Computed values

Compound & Space group & Case & Functional & Result & experiment \\
\hline
LiNbOsSn & No. 216 & - & HSE06 & electron effective mass 0.38 mₑ & - \\
magnesium orthosilicate & No. 122 & at 6 GPa & PBEsol & mean atomic volume 10.3 Å³ per atom & Mg2SiO4 (Pnma) at ambient pressure: volume 10.36 Å³/atom (295 K, diffraction) \\
PdIrGe & No. 129 & - & SCAN & density of electronic states g(E) within roughly 0.2 eV on either side of the Fermi level 0.628 states/eV per atom & - \\
ordered In0.5Ga0.5BAs2 & No. 38 & - & LDA & calculated band gap 0.00 eV & - \\
CsICl6 & No. 166 & - & EV93 & calculated smallest valence-to-conduction band gap at the same k-point 2.386 eV & - \\
ordered Cs0.75Rb0.25MgBi & No. 107 & - & HSE06 & maximum zone-centre vibrational frequency of the computational cell 241.6 cm⁻¹; formation energy referenced to the P4/nmm phases of CsMgBi and RbMgBi 1.528 meV atom⁻¹ & - \\
ordered Hf0.5Zr0.5SeTe & No. 12 & ε_biax = -2.4% in the (100) plane & rev-vdW-DF2 & density of electronic states g(E) within roughly 0.2 eV on either side of the Fermi level 0.189 states/eV per atom & - \\
Zn4SSe2Te & Cmmm & - & PBEsol & ρ 6.420 g/cm^3; mean nearest-neighbour distance 2.597 Å; lattice constant a 7.609 Å; b-axis lattice constant 10.66 Å; unit cell dimension c 3.692 Å; average distance from the Zn site to its 6 nearest neighbors 2.658 Å & - \\
K2PtCl6-type Rb2WCl6 & - & - & r2SCAN & density of electronic states g(E) within roughly 0.2 eV on either side of the Fermi level 1.285 states/eV per atom & - \\
Al3Co2 & No. 164 & - & HSE06 & density of electronic states g(E) within roughly 0.2 eV on either side of the Fermi level 0.557 states/eV per atom; shear modulus (VRH average) 83.86 GPa; E_VRH 213.3 GPa; single-crystal elastic constant C11 267.5 GPa; single-crystal elastic constant C12 109.4 GPa; single-crystal elastic constant C13 84.73 GPa & - \\
zinc aluminum selenide & No. 111 & uniaxial strain ∥ [110]: -0.75% & HISS & calculated band gap 3.57 eV & unstrained ZnAl2Se4 (I-4): band gap 3.52 eV (13 K, optical energy gap) \\
Ag2ZnCl4 & I-42m & - & PBEsol & lowest zone-centre optic mode frequency (negative when imaginary) 28.98 cm⁻¹; average high-frequency dielectric constant 3.415; n_avg (long-wavelength limit, mean over directions) 1.848; optical birefringence (extraordinary minus ordinary) -0.018 & - \\